DFT results

Within DFT-r2SCAN, IrO3 (space group R-3c) is found to have a cell volume per atom of 10.6 Å³ per atom. Within r²SCAN+rVV10, Na2GaH5 (space group I41/amd) is found to have a net spin moment of 0.00 μB/atom. Within DFT-r2SCAN, Ba3AlF9 (space group Pnma) is found to have a bulk modulus K of 55 GPa. Hf2CoCuGe2 (space group P3m1) was studied in DFT-r2SCAN, where its bulk modulus K equals 155 GPa. Within r²SCAN+rVV10, the (011) face of Fe(C4H8O2)Cl2·2H2O (space group P21/c) is found to have a valence band maximum below the vacuum level of 3.64 eV. Within DFT-r2SCAN, Zr2Si (space group I4/mcm) is found to have a cell volume per atom of 19.4 Å³ per atom. Experimentally, it has a volume of 19.29 Å³/atom (diffraction). stannite-type Cu2ZnSiTe4 was studied in DFT-r2SCAN, where its shear modulus equals 28 GPa and its E-modulus equals 72 GPa. Within r²SCAN+rVV10, YFeH4 (space group Cmcm) (remark: the crystal is unstable) is found to have a ΔE for H2 release of -0.33 eV per molecule. Within spin-polarised G0W0@HSE06 (with r²SCAN+U's spin-orbit coupling added), CuNi9O10 (space group P-1) is found to have a HSE06+G0W0+SOC energy of the lowest empty d level relative to the conduction band minimum of 0.00 eV. SiTe (space group Fm-3m) was studied in DFT-HSE06, where its Heyd–Scuseria–Ernzerhof (HSE06) bulk modulus B equals 54.9 GPa, its G_HSE06 equals 48 GPa and its elastic modulus E at the HSE06 level equals 112 GPa. Within DFT-r2SCAN, CrOF (space group Pmmn) is found to have a magnetization μ_0M (r2SCAN) of 0.00 T. rock salt MgSe (space group Fm-3m) was studied in r²SCAN+rVV10, where its shear modulus equals 48 GPa and its E-modulus equals 116 GPa.